DFT results

## PdNb2Se6 (C2/m, no. 12)
rev-vdW-DF2 results
E_form: -0.62 eV/atom

## tetragonal scheelite bismuth vanadium tetraoxide, +1.6% biaxial strain in the (001) plane
DFT-r2SCAN results
cell volume per atom: 12.9 A^3/atom
lab value: unstrained BiVO4 (Pbcn): volume 13.46 Å³/atom (diffraction)

## ordered Mg0.4Cd0.6Se0.2Te0.8 (I4mm, no. 107)
DFT-PBEsol results
cell volume per atom: 25.7 A^3/atom

## CrMn3Ni2 (Amm2, no. 38)
WC results
cell volume per atom: 10.5 A^3/atom